DFT results

When Zn2SnTeSe3 in Cm is calculated with PET-MAD-S 1.6 (machine-learned potential), the transverse elastic wave velocity in the polycrystal is 2.069 km/s and the elastic-constant Debye temperature TD is 227.4 K.

When As7Ga3In4 in R3m, No. 160 is calculated with PBEsol (remark: without LO-TO splitting), the maximum zone-center phonon frequency (no LO-TO splitting) is 256 cm^-1.

We ran TM on Ag2FH2Rb in I4/mmm, No. 139 (remark: doubtful) and found that its electron band mass is 0.17 m_e.

As measured, O5Ta2 (Amm2) has a band gap of 4.0 eV (powder, diffuse reflectance). We ran revPBE0 on O5Ta2 in Cmmm, No. 65 and found that its calculated bandgap is 4.44 eV.

When Cd2Te3Zn in P3m1, No. 156 is calculated with HSE06, the volume is 33.2 Å³/atom.

We ran PBEsol on Cd3Te5Zn2 in Imm2, No. 44 and found that its electron band mass is 0.06 m_e.

When AlScSi in I41md, No. 109 is calculated with SevenNet-l3i5 (machine-learned potential), the E_f is -0.46 eV atom⁻¹.

We ran vdW-DF3-opt1 on Cu7Ge in Fm-3m, No. 225 and found that its bulk modulus is 158 GPa.

We ran r2SCAN on CaCl2Cs2I2 in I4/mmm, No. 139 and found that its mean high-frequency relative permittivity is 2.843, its long-wavelength index of refraction (isotropic average) is 1.686 and its double refraction (ne − no) is 0.021.

We ran PBEsol+D3 on BaSrAgBi in F-43m (at 6 GPa) and found that its lowest optical phonon frequency at Γ (imaginary shown as negative) is 75.37 cm^-1.

When AgF6GaSn in P312, No. 149 (on the lattice of NaSnGaF6) is calculated with HSE06, the calculated smallest valence-to-conduction band gap at the same k-point is 4.611 eV.

We ran r2SCAN on CuPd5Ti2 in I4/mmm, No. 139 (-2.4% biaxial strain in the (001) plane) and found that its lattice parameter a is 5.414 angstrom, its lattice parameter c is 7.745 angstrom, its calculated density is 10.11 g/cm3, its ⟨dNN⟩ is 2.707 angstrom, its shortest Pd–neighbor distance in the first coordination shell is 2.707 angstrom and its longest Pd–neighbour distance in the first coordination sphere is 2.723 angstrom.

When BrI3O4Sc4 in Cm, No. 8 is calculated with SevenNet-0+D3(BJ) (machine-learned potential), the E_f is -2.84 eV atom⁻¹.

We ran LDA on Ga4NP3 in P63mc, No. 186 (remark: doubtful: it includes the strain energy of another functional's geometry) and found that its ΔE_mix vs. P63mc GaN and P63mc GaP is 108.1 meV atom⁻¹.

We ran PBEsol+DMFT on LaNiSi in I41md, No. 109 and found that its largest screened d-shell local moment in the paramagnetic phase is 0.068 μB, its largest instantaneous d-shell magnetic moment is 1.009 μB and its quasiparticle mass renormalization is 1.150.

When Be2S3TeZn2 in Cm, No. 8 is calculated with r2SCAN, the volume is 18.8 Å³/atom.